Task: estimate the GFN1-xTB (tight binding) result for NaCl-type InP (-1% biaxial strain parallel to (110)).
Answer: atomic volume 20 Å³/atom
Experimentally, unstrained InP (F-43m) has a volume of 25.27 Å³/atom (diffraction).